{"formula": "SrPbSn2O6 (strontium lead tin oxide)", "sg": "R3", "xc": "SevenNet-0 (machine-learned potential)", "volume per atom [Å3/atom]": 15.6}
{"formula": "Al1 As1 O4", "sg": "P2/c", "xc": "HSE06", "volume per atom [Å3/atom]": 8.7, "lab value": "Al1 As1 O4 (P3121): volume 13.63 Å³/atom (293 K, diffraction)"}
{"formula": "Ba-Zn-In compound BaZnIn3", "sg": "I-4m2", "xc": "optB86b-vdW", "volume per atom [Å3/atom]": 27.8}
{"formula": "Hf-Mo-Pd compound Hf2MoPd", "sg": "Cmmm", "xc": "r²SCAN", "volume per atom [Å3/atom]": 18.1}
{"formula": "Ge1 In1 S3", "sg": "C2/m", "xc": "r²SCAN+D3(BJ)", "volume per atom [Å3/atom]": 22.6}
{"formula": "RbAgGe2", "sg": "P4/mmm", "xc": "AM05", "volume per atom [Å3/atom]": 49.1}
{"formula": "Zr-Ni-Ga compound Zr6NiGa2", "sg": "P-62m", "xc": "optB88-vdW", "volume per atom [Å3/atom]": 19.8}
{"formula": "Be2ZnHgS4 (beryllium zinc mercury sulfide)", "sg": "P-42m", "case": "-0.5% biaxial strain in the (001) plane", "xc": "r²SCAN", "volume per atom [Å3/atom]": 18.1}
{"formula": "Ca2LaLu", "sg": "P4mm", "xc": "GGA-PBEsol", "volume per atom [Å3/atom]": 35.4}
{"formula": "Hf2GaO (hafnium gallium oxide)", "sg": "R3m", "xc": "LDA", "volume per atom [Å3/atom]": 14.6}
{"formula": "RuFeO3 (ruthenium iron oxide)", "sg": "Amm2", "xc": "SevenNet-0 (machine-learned potential)", "remark": "not the ground state; doubtful: it relaxed to a cell whose proportions differ from the given one's by over 8%", "volume per atom [Å3/atom]": 12.8}
{"formula": "Cd1 P2 Si1", "sg": "Pna2_1", "xc": "PET-MAD-S 1.6 (machine-learned potential)", "volume per atom [Å3/atom]": 21.3}